Calculated properties

crystal, space group, system, expt., theory, remark, result
[Pt(H2O)4]2+ = [Pt(OH)(H2O)3]+ + H+ (aqueous), -, -, -, ωB97M-V/SMD//B3LYP-D4 with 12 explicit outer waters plus a DLPNO-CCSD(T) correction found without them, the same calculation in ωB97M-V/SMD missed its lab check; the method's mean absolute error on like measurements is 1.9 log units, −log₁₀ Ka (T = 25 °C) 1.3
one Ru atom on free-standing monolayer 1H-MoS2 with one S vacancy in the upper face, -, where it lands from below, -, r2SCAN+rVV10, -, Ru Bader charge 0.44 e; Ru magnetic moment (Hirshfeld) 1.34 μB; net magnetic moment (spin) 2 μB; shortest Ru–S distance d_min 2.23 Å; shortest Ru–Mo distance d_min 2.66 Å
amorphous InGaZnO4 with a low mass density of 4.75 g cm⁻³, -, "Ga atom (bonded to 4 O at 1.77 to 1.91 Å), pristine, quenched model 4", -, DFT (r2SCAN), such values missed their lab check; a learned potential made the glass, nuclear quadrupole coupling constant C_Q of ⁷¹Ga -25.0 MHz; quadrupolar asymmetry 0.88
"Ge(111), with one Cl on each top Ge atom", -, "etch step (*Ge)2GeCl2 → the surface without it + GeCl2(g) (GeCl2 leaving; once the site has reacted with 1 HCl), 1.25 nm² cell", -, rev-vdW-DF2//r2SCAN+rVV10, r2SCAN+rVV10 missed its lab check on barriers; includes the strain of a crowded layer, "activation barrier 0.38 eV; reverse barrier from the adsorbed products 0.31 eV; effective activation energy Ea,eff (largest uphill climb from any state to a later one, desorption included) 0.51 eV"
(111)-oriented TiN with O on every N site of the next growth layer and H attached to one of every three such O atoms, -, "C atom (in C5H14AlO; bonded to H, O and 2 C) of reacted AlMe2(OiPr) (turned into C5H14AlO (with H from the slab, on O)), 1.08 nm⁻² coverage", -, r2SCAN ΔSCF on r2SCAN+rVV10 geometries, "its lab check passed, but had no case like this; an idealized termination; other products may be lower; the hole is probably overscreened in this small cell", binding energy Eb of the carbon 1s level with respect to the Fermi energy after calibration to one experimental line 288.00 eV
gaseous AuBr3, -, name: gold tribromide, -, CCSD(T)//ωB97X-D3(BJ), not checked against measurements, VIE 9.96 eV; AIE (cation rearranges) 9.11 eV; VEA 4.05 eV; adiabatic electron affinity (AEA) 4.38 eV; E(neutral) − E(anion) at the anion's equilibrium geometry 4.58 eV
monoclinic hafnium(IV) oxide, P21/c, "zirconium dopant on a hafnium site adjacent to an interstitial nitrogen atom (Zr_Hf–N_i), q = +1, point group C1", -, PBEsol at r2SCAN's lattice, -, "interatomic distance d_N–O from the defect N, averaged over 2 adjacent O atoms 1.476 Å"
MoTaN, P4/nmm, -, "a = 3.081, c = 7.8 Å (diffraction)", RPBE, the lattice has imaginary phonons at 295 K in one or more functionals, lattice constant a 3.1065 Å; c 7.8757 Å
substitutional Al on the Ti site in amorphous TiN, -, average over sites, -, RPBE on r2SCAN geometries, not checked against measurements; a learned potential made the glass; some hops differ from the host atom's; some hops don't start from their lowest state; sites were chosen for an easy hop of the host's atom, binding energy to a neighboring Ti vacancy (positive = attractive) 0.19 eV; activation energy of the vacancy hop relative to that of Ti itself (difference in barriers minus vacancy binding) -0.86 eV
Cl⁻ production by DEA to gas-phase GaOCl with GaO as the neutral fragment, -, -, -, r2SCAN-D4//ωB97X-D3(BJ), not checked against measurements, thermochemical threshold at 0 K 0.12 eV
Li-Y co-doped wurtzite ZnO with 4.17% Li and 4.17% Y on the cation sites, -, "zero stress, one Zn44Li2Y2O48 special quasirandom structure (SQS)", -, DFT (PBEsol), the same calculation in r2SCAN+rVV10 missed its lab check, ε∞ perpendicular to c 4.90; out-of-plane optical dielectric constant (parallel to c) 4.97
a-SiO2 with a surface OH coverage of 4.1 per nm², -, "reaction [C4H9O3P]H* + Ru(EtCp)(dmpd) → [C4H9O3P]Ru(EtCp)* + Hdmpd (Ru(EtCp)(dmpd) = (2,4-dimethylpentadienyl)(ethylcyclopentadienyl)ruthenium) at a full inhibitor layer of butylphosphonic acid (bound by BuPO3H2 + OH* → PC4H10O3* + H2O; 3.4 per nm²), A = 1.45 nm², P = 10 Pa", -, transition-state theory on HSE06-D3(BJ)//r2SCAN+rVV10, not checked against measurements; one patch of a glass that a learned potential made; the separated products may be too high; the slab has a lower form; with estimated vibrations, "Arrhenius activation energy for desorption of the gaseous product at 250 °C 1.43 eV; 250 °C desorption rate constant of the gaseous product, as log10(k/s⁻¹) 0.4"